DFT results

Cs2KU2Si4O14 (Cmmm) by r2SCAN => formation energy per atom -3.07 eV atom⁻¹
MnO2 (I4/m) by r2SCAN => density ρ 4.32 g/cm³, energy relative to the most stable decomposition products 13 meV per atom, atomisation energy per atom 4.96 eV atom⁻¹; vs experiment: density = 4230 kg/m³ (cryptomelane, α); MnO2 (phase not stated): cohesive energy = 1299.1 kJ/mol, or 4.4881 eV per atom (enthalpy of atomisation at 298 K)
VCrLiF₆ (P312, #149) by PBE+U => highest magnetic moment on any atom 2.55 Bohr magnetons, saturation magnetic polarisation J_s 0.69 T, magnetic energy difference ΔE = E_other − E_FM (lowest-energy other order) 10 meV per magnetic atom
AlMnLiAs₂ (P4̄m2, #115) by r²SCAN linear response => width of the magnon spectrum calculated by linear response 100 meV, paramagnetic Curie temperature θ_p from linear-response theory -629 K, magnon velocity from linear response 40.7 km s⁻¹
TlMn₂AsS (I4mm, #107) by r2SCAN => highest magnetic moment on any atom 3.87 Bohr magnetons, saturation magnetic polarisation J_s 0.00 T, magnetic energy difference ΔE = E_other − E_FM (lowest-energy other order) -488 meV per magnetic atom
CoSrGe₂O₆ (P3̄1m, #162), double counting: following, kelvin: 600 by PBEsol+DMFT at 600 K => DMFT magnetic-ion character of the band-edge states (lesser of the two edge values, 0 if there is no gap or a broad band defines it) 38 %, site-averaged persistent magnetic moment μ_Co in DMFT 2.9 Bohr magnetons
LaNaSe₂ (Fd3̄m, #227) by PBE => density ρ 4.56 g/cm³, energy relative to the most stable decomposition products -74 meV per atom, atomisation energy per atom 4.39 eV atom⁻¹
MnTlSe₂ (P6₃/mmc, #194), double counting: fixed, kelvin: 600 by PBEsol+DMFT at 600 K with a fixed double counting => DMFT magnetic-ion character of the band-edge states (lesser of the two edge values, 0 if there is no gap or a broad band defines it) 0.0 %
FeKTe₂ (C2/m, #12) by r2SCAN => density ρ 4.14 g/cm³, atomisation energy per atom 3.13 eV atom⁻¹
Co₃Cu₅O₈ (R3̄m, #166) by r2SCAN => formation energy per atom -0.99 eV atom⁻¹
Pt₂IrBa₂B₂ (C2/m, #12) by r2SCAN => elastic shear modulus 57 GPa, Young modulus 148 GPa
Ga₂EuSe₄ (Cccm, #66) by r²SCAN+rVV10 => volume per atom 25.9 Å3/atom; vs experiment: Ga2EuSe4 (Fddd): volume = 26.18 Å³/atom (diffraction)
KBaRuH7 (P-421m) by PBEsol => formation energy per atom -0.41 eV atom⁻¹
BiSm₂ (Pnma, #62) by r2SCAN => volume per atom 31.6 Å3/atom
La₂SrF₈ (P4/mmm, #123) by r²SCANh => calculated lowest direct bandgap 8.60 eV, density ρ 4.44 g/cm³, energy relative to the most stable decomposition products 103 meV per atom
MoNbZr₂Cl₂ (P4mm, #99) by rev-vdW-DF2 => total magnetic moment per atom 0.00 μB per atom
TiNa₃Cl₆ (P2₁/c, #14) by r²SCAN+U => formation energy per atom -2.01 eV atom⁻¹
LaMgAgP2 (P3m1) by r²SCAN+rVV10 => total magnetic moment per atom 0.00 μB per atom
Yb3LuMg3Al (R-3m) by r2SCAN => total magnetic moment per atom 0.00 μB per atom
wurtzite MgS (P6₃mc, #186) by r2SCAN => volume per atom 22.6 Å3/atom; vs experiment: MgS (Fm-3m): volume = 17.61 Å³/atom (diffraction)
NiYF₇ (P2₁, #4) by r2SCAN => reaction energy for F₂ evolution 0.77 eV per molecule, relative mass loss Δm/m_0 for the first F₂ release step 6.8 %
Nb2NH (P63/mmc) by r2SCAN => volume per atom 10.4 Å3/atom
As₂TeSe₂ (P1, #1) by HSE06 => calculated lowest direct bandgap 1.91 eV
antifluorite K2PtCl6 (Fm-3m) by HSE06 => calculated electronic band gap 3.16 eV